Computed values

Formula, Symmetry, Method, Electronic contribution to the dielectric constant, observed
rock-salt cobalt(II) oxide, "Fm-3m, #225", PBE+U, 6.20, electronic permittivity 5.3 (experimental column of Table I)